Calculated properties

Within r2SCAN-L, nickeline (NiAs) (P63/mmc) is found to have an energy of formation of -0.3 eV/atom. In the lab, it shows a formation enthalpy of -72 kJ/mol (hexagonal, 298 K).
cubic Laves phase CuBe2 was studied in r²SCAN, where its volume equals 9 Å³/atom.
Fe13Ir3 (Pm-3m) was studied in r²SCAN, where its net moment equals 2.4 μB/atom.
hexagonal ScAs (scandium monoarsenide) (#194) (treated as non-magnetic) was studied in r²SCAN, where its volume equals 21 Å³/atom. Experimentally, ScAs (Fm-3m) has a volume of 20.39 Å³/atom (diffraction).
Within r²SCAN, Sr2CaWO6 (P21/c) is found to have a density of 5.93 g/cm³, an energy above competing phases of -38 meV/atom and a cohesive energy of 6.13 eV/atom.
Within r2SCAN with the RPA's correction, a neutral Pt vacancy in Pt7Au (Fm-3m) is found to have an energy of a vacancy of Pt with the RPA's correction of 1.10 eV.
Within r²SCAN, a (130)-oriented surface of orthorhombic ThHf3N5 (#63) is found to have a surface energy of 1.5 J/m2.
Within r2SCAN+rVV10, hexagonal TbMgGa (#189) (remark: 4f levels left out) is found to have a calculated band gap of 0.0 eV.
Within r²SCAN, Cu2CdSiSe4 (Pmn21) is found to have a density of 5.40 g/cm³, an energy above competing phases of -2 meV/atom and a cohesive energy of 3.43 eV/atom.
Within r²SCAN, cubic DyCu4Ag (#216) (remark: 4f moments left out) is found to have a net moment of 0.0 μB/atom. Experimentally, DyCu4Ag (F-43m) has a saturation moment per atom of 1.47 μB (AuBe5 type, polycrystal, 4.2 K, extrapolated to infinite field, Faraday magnetization).
tetragonal Hf3Co2Au3 (#123) was studied in r²SCAN, where its volume equals 17 Å³/atom.
rhombohedral Ni2AuSn4 (#166) was studied in r2SCAN+rVV10, where its net moment equals 0.0 μB/atom.
AlAsO4 (I-4) was studied in r²SCAN, where its density equals 2.82 g/cm³, its energy above competing phases equals 12 meV/atom and its cohesive energy equals 5.10 eV/atom. When AlAsO4 (trigonal, P3121) is measured, the density is 3.25 g/cm³ (298 K).
orthorhombic Sr2Zn3O5 (#38) was studied in r²SCAN, where its shear modulus equals 24 GPa and its Young's modulus equals 67 GPa.
Within r2SCAN+rVV10, BaSb2F12 (P-1) is found to have a net moment of 0.0 μB/atom.
monoclinic Rb3BP2 (#15) was studied in the study of doping limits (r2SCAN+rVV10, against HSE06's band edges), where its n-type doping limit below the conduction-band bottom equals -0.17 eV.
orthorhombic MgZnSe2 (#31) was studied in DD-r2SCANH with spin-orbit coupling, where its calculated band gap equals 3.5 eV.
A (010)-oriented surface of orthorhombic NdNiAl4 (#63) was studied in r²SCAN (remark: on (010), S next to Nd, H to Al and Nd), where its energy of H2S's fragments side by side in r2SCAN equals -1.71 eV.
Within r2SCAN+rVV10, orthorhombic RhInSb (#39) is found to have a net moment of 0.0 μB/atom.
tetragonal MgZr2Ga2 (#127) was studied in r²SCAN, where its density equals 5.96 g/cm³, its energy above competing phases equals 8 meV/atom, its cohesive energy equals 4.33 eV/atom and its states at Fermi level equals 0.32 per eV per atom.
tetragonal Ba2SrTi2O7 (#139) was studied in DD-RSH-CAM, where its calculated band gap by DD-RSH-CAM equals 4.59 eV.
Within r²SCAN, Bi31FeO32Se16 (P4mm) is found to have a calculated band gap of 0.4 eV.
The (110) surface of HfSi26C27 (F-43m) was studied in r²SCAN, where its surface energy equals 3.0 J/m2.
Si2Te (Cmcm) was studied in r2SCAN+U+rVV10, where its net moment equals 0.0 μB/atom.